| formula | symmetry | system | functional | result | lab value |
|---|---|---|---|---|---|
| Ga6AlAs6Sb | R3m | - | HSE06 | computed maximum bandgap in the neighbourhood of the Fermi energy 0.520 eV; computed HOMO-LUMO gap 0.520 eV | - |
| chalcopyrite CdGeAs2 | I-42d | - | HSE06 | computed maximum bandgap in the neighbourhood of the Fermi energy 0.614 eV; computed HOMO-LUMO gap 0.614 eV | band gap 0.54 eV (298 K) |
| Ca3ZnO4 | Pmn2_1 | neutral Vac(O) center (site 2 of 3), 32-site supercell | DD-r2SCANH | computed maximum bandgap in the neighbourhood of the Fermi energy 3.312 eV; computed HOMO-LUMO gap 3.312 eV | - |
| OII-HfO2 | - | Cu(Hf) center, 1 in every 16 substituted | TASK | computed maximum bandgap in the neighbourhood of the Fermi energy 3.475 eV; computed HOMO-LUMO gap 0.156 eV | undoped HfO2 (phase not stated): band gap 5.8 eV (approximate) |
| Sn3O4 | P21/c | Zr substituting for Sn (6-fold site), 8.33% Zr | r2SCAN+D3(BJ) | computed maximum bandgap in the neighbourhood of the Fermi energy 2.189 eV; computed HOMO-LUMO gap 2.189 eV | Sn3O4 (P21/c): band gap 2.61 eV (nanostructure, diffuse reflectance) |
| Sr2AgAuO4 | C2/m | neutral F interstitial, 24-atom cell | HSE06 | computed maximum bandgap in the neighbourhood of the Fermi energy 1.933 eV; computed HOMO-LUMO gap 0.000 eV; largest atomic spin magnetic moment 0.138 μB | - |
| Ga3B2As5 | Imm2 | - | mBEEF | computed maximum bandgap in the neighbourhood of the Fermi energy 1.046 eV; computed HOMO-LUMO gap 1.046 eV | - |
| AsOF | P2_1/c | Mg(As) center, 1 in every 8 substituted | rVV10 | computed maximum bandgap in the neighbourhood of the Fermi energy 2.870 eV; computed HOMO-LUMO gap 0.528 eV | - |